DFT results

1. Gd₂Ni₁₂P₇ (space group P-6): PBE+U formation energy -0.8 eV per atom
2. LaScAl₂O₆ (space group P-3m1): MACE-MPA-0 (machine-learned potential) shear modulus (Hill average) 63.41 GPa, Young's modulus (Hill average) 167.2 GPa, elastic constant C11 192.2 GPa, elastic constant C12 114.1 GPa, elastic constant C13 134.7 GPa, elastic constant C33 258.8 GPa
3. NbWAl₆ (space group P4/mmm), P = 16 GPa: PBEsol calculated band gap 0.0 eV
4. GeSiCSn (space group Pmm2), P = 4.5 GPa: PET-OMAD-S (machine-learned potential) volume 17 Å³ per atom
5. Cs₄InNbBr₁₂ (space group R-3m), -0.8% [11-20] uniaxial strain: PET-MAD-S 1.6 (machine-learned potential) volume 36 Å³ per atom
6. TaVS₅ (space group I4mm): PET-MAD-S 1.6 (machine-learned potential) (remark: without LO-TO splitting) highest zone-center phonon 467 cm⁻¹
7. Al₃BP₄ (space group P-43m): PBE (remark: without LO-TO splitting) highest zone-center phonon 563 cm⁻¹
8. In₄NP₂Sb (space group P-4m2): PBEsol (remark: doubtful) density of states within about 0.2 eV of the Fermi level 0.083 states/eV per atom
9. PtBi₂ (space group P-3m1), C2/m starting geometry: PBE formation energy -0.2 eV per atom
10. InGa2Sb3 (space group C2221): MACE-MPA-0 (machine-learned potential) shear modulus (Hill average) 22.83 GPa, Young's modulus (Hill average) 58.82 GPa
11. AlPO₄ (space group I-4), +2% (001) biaxial strain: PBEsol volume 16 Å³ per atom; vs measured: unstrained AlPO4 (I-4): volume = 12.94 Å³/atom (diffraction)
12. PdNi (space group P-3m1), -3% (0001) biaxial strain, out-of-plane dimension fixed: revPBE calculated band gap 0.0 eV
13. hcp La (space group P63/mmc): PET-OMat-S (machine-learned potential) shear modulus (Hill average) 7.34 GPa, Young's modulus (Hill average) 19.78 GPa, elastic constant C11 29.03 GPa, elastic constant C12 18.11 GPa, elastic constant C13 14.17 GPa, elastic constant C33 45.28 GPa; vs measured: La (dhcp, P63/mmc): shear modulus = 14.9 GPa, Young's modulus = 38 GPa
14. NaCl-type YAs: revTPSS (remark: without LO-TO splitting) highest zone-center phonon 186 cm⁻¹
15. InAl₄GaN₆ (space group P3m1): LDA electron effective mass 0.34 electron masses
16. MgZnSn₂O₆ (space group R3), -1.5% (0001) biaxial strain: PBEsol strain normal to the (0001) plane 1.260 %
17. GaAl₄Sb₅ (space group Imm2), +2% [010] uniaxial strain: PBEsol+D3(BJ) calculated smallest direct gap 0.946 eV; vs measured: Al0.8Ga0.2Sb (alloy, F-43m): band gap = 1.49 eV (300 K, cast ingot, p-type 8.6e17 to 2.8e18 cm-3, optical)
18. P, atomically thin sheet, under an in-plane biaxial strain of -1.6%: PBE lowest optical phonon at the zone centre (negative if imaginary) 128.2 cm⁻¹
19. Mn₂ZrTiO₆ (space group R3), +0.75% (0001) biaxial strain: LDA calculated smallest direct gap 1.082 eV
20. Cs₂S (space group P6₃/mmc): PBEsol density 4.539 g/cm³, mean distance to the nearest neighbour 3.481 Å, lattice constant a 5.733 Å, lattice constant c 7.656 Å, mean distance from the S site to its 3 nearest neighbours 3.310 Å; vs measured: Cs2S (Pnma): density = 4.19 g/cm³ (direct density measurement)
21. δ-MgB₂H₈, +1% (100) biaxial strain, out-of-plane dimension fixed: optB86b-vdW calculated smallest direct gap 5.433 eV
22. W₂MoS₄Se₂, atomically thin sheet, under an in-plane biaxial strain of +4%: PBEsol electron effective mass 0.32 electron masses
23. NbSe₂, atomically thin sheet, under an in-plane biaxial strain of +1%: r2SCAN work function 5.7 eV
24. Cd₄HgS₅ (space group P3m1): PBEsol+D3(BJ) (remark: doubtful: it includes the strain energy of another functional's geometry) formation energy -0.6 eV per atom